Simulation summary

| Formula | Space group | Case | Theory | Remark | Result | lab value |
|---|---|---|---|---|---|---|
| tetragonal Cu3PSe4 (copper selenophosphate) | I-42m, no. 121 | temperature: 300 | Boltzmann equation in r2SCAN | - | mean lattice thermal conductivity in r2SCAN at 300 K 3.34 W/(m K); lattice thermal conductivity in its worst direction at 300 K by the Boltzmann equation in r2SCAN 3.22 W/(m K); ratio of the best direction's lattice thermal conductivity to the worst's at 300 K by the Boltzmann equation in r2SCAN 1.06; mean width of the phonons, as a share of their frequency, at 300 K by the Boltzmann equation in r2SCAN 3.86 %; share of the lattice thermal conductivity that is tunnelling between modes at 300 K by the Boltzmann equation in r2SCAN 3.65 % | - |
| monoclinic GeSiS3 | C2/m, no. 12 | - | r2SCAN+rVV10 | - | volume 22 Å³/atom | - |
| γ-Sr2GeSe4 | - | - | hybrid DFT (HSE06) | - | calculated least direct gap 2.75 eV | band gap = 2.0 eV (optical) |
| chalcopyrite lithium gallium telluride | - | - | r2SCAN+rVV10, harmonic | - | root-mean-square displacement of Te along one axis at 298 K by r2SCAN with dispersion forces 0.1289 Å | - |
| chalcopyrite copper aluminum diselenide | - | temperature: 300, mass of: Al, mass: 69.7 | Boltzmann equation in r2SCAN, with Al's mass set to 69.7 | - | mean lattice thermal conductivity at 300 K by the Boltzmann equation in r2SCAN, with one element's mass changed 7.09 W/(m K); lattice thermal conductivity in its best direction at 300 K by the Boltzmann equation in r2SCAN, with one element's mass changed 7.67 W/(m K); lattice thermal conductivity in its worst direction at 300 K by the Boltzmann equation in r2SCAN, with one element's mass changed 6.80 W/(m K); ratio of the best direction's lattice thermal conductivity to the worst's at 300 K by the Boltzmann equation in r2SCAN, with one element's mass changed 1.13; mean lattice thermal conductivity with one isotope of each element at 300 K by the Boltzmann equation in r2SCAN, with one element's mass changed 7.13 W/(m K); mean width of the phonons, as a share of their frequency, at 300 K by the Boltzmann equation in r2SCAN, with one element's mass changed 1.78 % | - |
| rhombohedral AgY2Te | R-3m, no. 166 | temperature: 300 | DFT (r2SCAN) | - | share of the heat-carrying phonons' scattering that is by four-phonon collisions at 300 K by the Boltzmann equation in r2SCAN 7.0 %; free path beyond which half of the heat is carried at 300 K by the Boltzmann equation in r2SCAN 7.7 nm; rise in the lattice thermal conductivity in r2SCAN at 300 K with one isotope of each element 0.35 % | - |
| tetragonal ZnHo2Sb4 | P-4m2, no. 115 | - | r2SCAN+rVV10 | - | density 8.17 g/cm³; energy above competing phases 30 meV/atom; states at Fermi level 0.30 per eV per atom | - |
| orthorhombic AgMg8 | Cmcm, no. 63 | - | DFT (r2SCAN) | - | shear modulus 28 GPa; Young's modulus 70 GPa | - |
| orthorhombic W2Ti3O12 | Pbcn, no. 60 | - | hybrid DFT (HSE06) | - | calculated band gap 3.8 eV | - |
| Sr2MnZn2As2O2 | I4/mmm | (105) surface | DFT (r2SCAN) | - | work function 2.6 eV | - |
| tetragonal Mg12Y | I4/mmm, no. 139 | - | DFT (r2SCAN) | - | bulk modulus 41 GPa | - |
| TiSnO4 | I41md | - | r2SCAN+rVV10 | - | net magnetic moment 0.0 μB/atom | - |
| cubic PdBiS | P2_13, no. 198 | - | DFT (r2SCAN) | - | lowest optical vibration at Γ 58 cm⁻¹; highest vibration at Γ, without the longitudinal shift 255 cm⁻¹ | - |
| Sr2OsTaO6 | C2/m | - | DFT (r2SCAN) | - | density 8.43 g/cm³; energy above competing phases 97 meV/atom; cohesive energy 6.32 eV/atom; states at Fermi level 0.26 per eV per atom | - |
| Zn2GeO4 | R-3 | - | r2SCAN with independent particles and HSE06's gap, where absorption reaches 1 per μm | - | photon energy at which absorption reaches 1 per μm 4.11 eV | - |
| orthorhombic ZrHf2N | Cmmm, no. 65 | - | DFT (r2SCAN) | - | formation energy -1.0 eV/atom | - |
| hexagonal Ba3BO3As | P6_3/mmc, no. 194 | - | Boltzmann equation in r2SCAN+rVV10 | - | share of the lattice thermal conductivity that is tunnelling between modes at 300 K by the Boltzmann equation in r2SCAN 6.83 %; ratio of the best direction's lattice thermal conductivity to the worst's at 300 K by the Boltzmann equation in r2SCAN 1.37; lattice thermal conductivity in its worst direction at 300 K by the Boltzmann equation in r2SCAN 1.53 W/(m K); mean width of the phonons, as a share of their frequency, at 300 K by the Boltzmann equation in r2SCAN 3.15 %; mean lattice thermal conductivity at 300 K by the Boltzmann equation in r2SCAN 1.91 W/(m K) | - |
| half-Heusler ScNiSb | F-43m | - | strained cells' levels (r2SCAN, without spin-orbit coupling) | - | holes' deformation potential 2.3 eV | - |
| SrRhP | Pnma | - | r2SCAN+rVV10, with independent particles | - | film's extinction coefficient k at 365 nm 1.42; film's refractive index n at 365 nm 2.01 | - |
| GeO2 | Pa-3 | - | r2SCAN+rVV10 | - | formation energy -1.7 eV/atom | GeO2 (phase not stated): formation enthalpy = -580 kJ/mol (298 K) |
| hexagonal Zr2P | P-62m, no. 189 | - | DFT (r2SCAN) | - | formation energy -1.1 eV/atom | - |
| rhombohedral ordered MgSe0.5S0.5 | R-3m, no. 166 | - | hybrid DFT (HSE06) | - | calculated band gap 2.9 eV | - |
| LiLa(CN2)2 | P21/m | - | DFT (r2SCAN) | - | shear modulus 28 GPa; Young's modulus 75 GPa | - |
| rhombohedral BiSnZnSb | R3m, no. 160 | - | r2SCAN+rVV10 | - | shear modulus 19 GPa; Young's modulus 49 GPa | - |
| K2SiN2 | Ibam | - | Slack's formula on r2SCAN's elastic constants | - | lattice thermal conductivity at 300 K by Slack's formula 1.5 W/(m K) | - |
| KAgO | I4/mmm | - | DFT (r2SCAN) | - | static dielectric constant 6 | - |
| tetragonal Cu3Sr2O4Cl2(001) | I4/mmm, no. 139 | - | DFT (r2SCAN) | may be polar | surface energy 1.1 J/m2 | - |
| monoclinic TiGd4O4Se4 | C2/m, no. 12 | - | hybrid DFT (HSE06) | - | calculated least direct gap 1.40 eV | band gap = 0.38 eV (polycrystal, transport gap) |
| monoclinic Sr(SCN)2 (strontium thiocyanate) | C2/c, no. 15 | - | r2SCAN+rVV10 | - | net magnetic moment 0.0 μB/atom | - |
| dolomite-type CaSnB2O6 | - | - | DFT (r2SCAN) | - | lattice thermal conductivity along a at 300 K by the Boltzmann equation in r2SCAN 12.94 W/(m K); lattice thermal conductivity along b at 300 K by the Boltzmann equation in r2SCAN 12.94 W/(m K); lattice thermal conductivity along c at 300 K by the Boltzmann equation in r2SCAN 7.68 W/(m K); free path beyond which half of the heat is carried at 300 K by the Boltzmann equation in r2SCAN 54.1 nm; mean lattice thermal conductivity with one isotope of each element at 300 K by the Boltzmann equation in r2SCAN 11.49 W/(m K); share of the heat-carrying phonons' scattering that is by four-phonon collisions at 300 K by the Boltzmann equation in r2SCAN 4.0 % | - |
| orthorhombic Cs2ZnBr4 (cesium tetrabromozincate) | Pnma, no. 62 | - | DFT (r2SCAN) | - | formation energy -1.7 eV/atom | - |
| trigonal Sn2InTe3 | P-3m1, no. 164 | - | r2SCAN+rVV10 | - | volume 31 Å³/atom | - |